Relaxed structures from a DFT study of Sb on In's site in InAs (F-43m)

They can include metastable forms and reference structures, such as a clean host or a free molecule. Learned potentials proposed many of the starting structures, and made any amorphous part.

A periodic cell (As27In26Sb), relaxed in r2SCAN+rVV10:
54
Lattice="9.1235 0 -9.1235 0 9.1235 -9.1235 9.1235 9.1235 0" pbc="T T T"
In 15.176 15.215 -18.136
As 10.442 10.445 -16.924
As 13.6 13.591 -16.761
As 16.584 16.715 -16.473
In 15.169 12.147 -15.215
In 12.155 15.157 -15.215
In 9.103 6.065 -15.139
In 6.013 9.179 -15.05
As 13.608 10.595 -13.761
As 10.609 13.6 -13.762
As 10.641 7.592 -13.652
As 16.7 13.638 -13.681
As 13.696 16.643 -13.681
As 7.601 10.68 -13.607
In 3.205 9.172 -12.233
In 15.196 9.187 -12.171
In 12.157 12.151 -12.2
In 9.239 15.226 -12.178
In 6.118 6.065 -12.135
In 12.221 6.134 -12.126
In 9.146 9.14 -12.131
In 6.163 12.288 -12.086
As 10.908 16.718 -10.772
As 16.688 10.799 -10.672
As 13.697 13.641 -10.674
As 10.66 4.601 -10.643
As 7.618 7.607 -10.63
As 13.731 7.645 -10.594
As 4.642 10.681 -10.645
As 10.663 10.664 -10.614
As 7.676 13.805 -10.568
In 6.053 3.1 -9.062
In 3.119 6.063 -9.142
In 9.146 6.108 -9.1
In 6.117 9.14 -9.1
In 12.188 9.156 -9.086
In 9.155 12.201 -9.093
As 7.606 4.604 -7.58
As 4.6 7.593 -7.601
As 10.668 7.619 -7.578
As 7.636 10.663 -7.585
As 10.663 13.749 -7.588
As 13.691 10.674 -7.545
In 9.066 2.945 -6.162
In 2.95 9.066 -6.174
In 3.057 3.111 -6.061
In 9.163 9.157 -6.056
In 6.127 6.138 -6.018
As 4.6 4.601 -4.524
As 7.657 7.649 -4.508
As 10.704 10.669 -4.548
In 0.054 3.092 -3.067
Sb 8.868 8.817 -0.251
In 2.953 2.939 -0.062
